DFT results

1. orthorhombic AlSnO(BO$_{3}$) (Pnma): HSE06 calculated band-gap energy 3.66 eV [lab value: band gap = 3.73 eV (powder, UV/Vis diffuse reflectance)]
2. orthorhombic MgCdPu$_{2}$O$_{8}$ (Cmmm): HSE06 calculated band-gap energy 2.42 eV
3. tetragonal V$_{2}$CrIr$_{2}$CuAl$_{2}$ (P$\bar{4}$m2): r²SCAN calculated band-gap energy 0.00 eV
4. hexagonal CuSe (P6$_{3}$mc): HSE06 calculated band-gap energy 0.00 eV
5. LiYMo2O8 (P-1): HSE06 calculated band-gap energy 4.70 eV
6. Rb4AuICl2 (P2/m): HSE06 calculated band-gap energy 3.82 eV
7. rhombohedral Y$_{3}$NpS$_{4}$ (R$\bar{3}$m): HSE06 calculated band-gap energy 0.00 eV
8. monoclinic K$_{2}$Be(SO$_{4}$)$_{2}$·2H$_{2}$O (P2$_{1}$/c): HSE06 calculated band-gap energy 7.23 eV